Simulation summary

cubic CrGe6Mg4Rh6 (Im-3m) by the learned potential PET-OMATPES, at its own relaxed structure and not DFT's => V0 (MLIP-relaxed structure) 15.72 Å³ per atom, MLFF-predicted E_form after MLFF relaxation -0.518 eV per atom, energy relative to competing phases from a machine-learning potential at its own optimized geometries 56 meV/atom
trigonal Al2H2Sr (P-3m1) by r2SCAN => cell volume per atom 17 Å³ per atom; vs experiment: volume 16.75 Å³/atom (diffraction)
tetragonal Ac4GdS5 (I4/m) by r²SCAN+rVV10 => maximum local moment m_max 7.04 μ_B, spontaneous magnetization 0.31 T, abs((N_↑ − N_↓)/(N_↑ + N_↓)) at EF 0.0 %, lowest energy among non-FM spin configurations, referenced to FM 13 meV per magnetic atom
monoclinic CK2MoO6 (C2) by r2SCAN => E_form -2.0 eV per atom
monoclinic ordered CsTe0.5Se1.5 (Cm) by r²SCAN+rVV10 => E_form -0.8 eV per atom
monoclinic ordered Ag2I0.5Cl2.5 (C2/m), element: I by r²SCAN+D4 with spin-orbit coupling => electric field gradient Vzz at the I site 184.02 10²¹ V/m², ηQ(I) 0.02, quadrupole coupling constant (QCC) of iodine-127 3061.3 MHz, highest ¹²⁷I NQR frequency 918.3 MHz
tetragonal C2N2Se2Zn (P41212) by r2SCAN => low-frequency dielectric constant 4
tetragonal Cu2Se (P43212) by r²SCAN+rVV10 => electric field gradient Vzz at the Cu site -1.77 10²¹ V/m², ηQ(Cu) 0.87, nuclear quadrupole resonance (NQR) frequency of copper-63 5.26 MHz, quadrupolar coupling constant CQ of copper-63 9.40 MHz
NaSiBO4 (P63) by r²SCAN+rVV10 => calculated min. direct gap 6.28 eV
triclinic MoNaO6V (P-1) by r2SCAN => low-frequency dielectric constant 12
BiBr2F (Immm) by r²SCAN+rVV10 (remark: without LO-TO splitting) => highest-frequency Γ mode without LO–TO splitting 194 cm⁻¹
orthorhombic B2CsO6Pa (Pmn21) by r2SCAN (remark: without LO-TO splitting) => highest-frequency Γ mode without LO–TO splitting 1472 cm⁻¹